Calculations on TiAl₂ in No. 65 with DFT (PBEsol) yield an average DOS within approximately ±0.2 eV of the Fermi level of 0.427 states/eV per atom. Calculations on BaNaP₆ in No. 8 ([001], [010] shear strain component = +3.38%) with DFT (LDA) yield an average DOS within approximately ±0.2 eV of the Fermi level of 0.196 states/eV per atom. Calculations on hexagonal close-packed Al with DFT (LDA) yield an average DOS within approximately ±0.2 eV of the Fermi level of 0.404 states/eV per atom and an average vF of 15.18 10⁵ m/s. Calculations on TiMoCo₄ in No. 216 with DFT (r2SCAN) yield an average DOS within approximately ±0.2 eV of the Fermi level of 1.661 states/eV per atom. With DFT (PBE), we obtain for double perovskite Ba2FeMoO6 in Fm-3m (at 1.5 GPa) an average DOS within approximately ±0.2 eV of the Fermi level of 0.213 states/eV per atom, a degree of spin polarisation around EF of -100 % and a maximum atom-resolved spin moment of 3.709 Bohr magnetons. In the lab, Ba2FeMoO6 (Fm-3m) shows an ordered moment of 4.1 μB (for Fe, give or take 0.1, at 10 K, by neutron diffraction, on a powder). With DFT (PBE), we obtain for BaCuGaP2 in I-4m2 (+1.12% shear strain between [100] and [001]) (remark: doubtful) an average DOS within approximately ±0.2 eV of the Fermi level of 0.097 states/eV per atom. Calculations on TiPtS₂Se₂ in No. 164 (ε_biax = +3% in the (0001) plane, all other strains zero) with DFT (LDA) (remark: doubtful) yield an average DOS within approximately ±0.2 eV of the Fermi level of 0.290 states/eV per atom. With DFT (LDA), we obtain for In₂SbBi in No. 99 (+0.75% [100] uniaxial strain) an average DOS within approximately ±0.2 eV of the Fermi level of 0.280 states/eV per atom and an average vF of 6.482 10⁵ m/s.